Calculations on the (0001) facet of C40 vanadium disilicide (P6422) (10.5 Å slab) with BLYP yield a net magnetization of 0.20 μ_B/atom.

Calculations on the (111) facet of L12 Ir3Zr (11.5 Å slab) with PW91 yield a DOS within ~0.2 eV of E_F of 1.026 states/eV per atom.

Calculations on Ti (Fm-3m) with CHGNet 0.3.0 (machine-learned potential) yield a volume per atom of 17.4 Å3/atom. Measurements on Ti (P63/mmc) find a volume of 17.66 Å³/atom (diffraction).

With r2SCAN, we obtain for silicon-site antimony (site 3 of 3) in Mo2Si3C5 (R3m) (on 1 of 12 sublattice sites) a DOS within ~0.4 eV of E_F of 0.325 states/eV per atom.

Calculations on oxygen-site nitrogen (site 4 of 4) in ordered Mg0.25Zn0.75O (Pm) (25% N doping) with PBEsol (remark: doubtful) yield a net spin magnetisation per cell of 0.098 μB and a largest local spin magnetic moment μ_spin of 0.025 μB.

With HSE06@PBE, we obtain for an isolated sheet of GaIn3Se3S (Pm) (2-layer-thick film) a CBM depth below vacuum of 4.28 eV.

With LDA, we obtain for ZnAg4MgLi2 (C2/m) a DOS within ~0.4 eV of E_F of 0.300 states/eV per atom.

With r2SCAN, we obtain for palladium-site platinum in Pd2Hf (I4/mmm) (on 1 of 18 sublattice sites) a substitution energy of -0.62 eV.

With SevenNet-0 (machine-learned potential), we obtain for In8RuP6As3 (Cm) (middle pair) a defect–defect interaction energy (negative if attractive) of -0.108 eV.

Calculations on the (10-10) facet of CV2 (P-3m1) (5.0 Å slab) with PBE yield a DOS within ~0.2 eV of E_F of 1.269 states/eV per atom.

Calculations on ordered Ba0.5Sr0.5F2 (R-3m) with PBE yield a lattice parameter a of 4.297 Å, a unit cell dimension c of 21.00 Å, a D_calc of 4.465 g/cm3, an avg. NN distance r_NN of 2.573 Å and a min. internuclear distance of 2.522 Å.

With r2SCAN+SOC, we obtain for the (11-20) facet of SnInAu (R-3m) (4.7 Å slab) (remark: doubtful: it includes the strain energy of another functional's geometry) a surface energy of 0.59 J m⁻².

With PBEsol, we obtain for the (110) surface of Fe2Co3Ga (P4/mmm) (8.0 Å film) an avg. NN distance r_NN of 2.383 Å, a slab thickness d between the centres of the outermost atoms of 6.576 Å and a min. internuclear distance of 2.345 Å.

With PBE, we obtain for TiGe2O6 (C2) a static k value of 6.7.

With r2SCAN, we obtain for the (010) facet of VTiTa2C4 (C2/m) (7.7 Å slab) an E_vac − E_F of 3.89 eV.

Calculations on a (100)-oriented slab of tungsten phosphide (WP) (about 8 Å thick, with nitrogen in place of the outermost phosphorus) with PBEsol yield an avg. NN distance r_NN of 2.213 Å, an out-of-plane distance between the outermost atoms of 7.654 Å and a distance from a substituent to the closest unsubstituted atom of the slab of 1.927 Å.